formula	symmetry	method	remark	result	observed
MgSb2O6	P-421m, tetragonal	GGA-PBEsol	-	ΔEf -1.75 eV atom⁻¹	MgSb2O6 (bystromite (tetragonal), P42/mnm): formation enthalpy = -1743 kJ/mol (powder, 298.15 K, high-temperature oxide melt solution calorimetry)
Ta3Sb4	I4/mmm	PET-OMAD-S (machine-learned potential)	-	softest optical mode frequency at q = 0 (negative if unstable) 52.81 cm^-1	-
Pt2Pd2Co5	C2/m, monoclinic	PBEsol+DMFT	-	calculated bandgap 0.00 eV	-
HgSbAs	P3m1, trigonal	r²SCAN	without LO-TO splitting	highest-frequency Γ mode without LO–TO splitting 198 cm^-1	-